Simulation summary

crystal	symmetry	system	functional	volume [Å³/atom]	measured
CdSbO₂F	P2₁/m	-	SevenNet-l3i5+D3(BJ) (machine-learned potential)	16	-
hexagonal tungsten monocarbide	-	-	BLYP	11	volume = 10.32 Å³/atom (diffraction)
Sn₃S₂Se₄	P3m1	-	rev-vdW-DF2	25	-
R-phase NiTi	P3̄	+1% equibiaxial strain in (0001)	DFT-PBEsol	13	unstrained NiTi (P-3): volume = 13.66 Å³/atom (diffraction)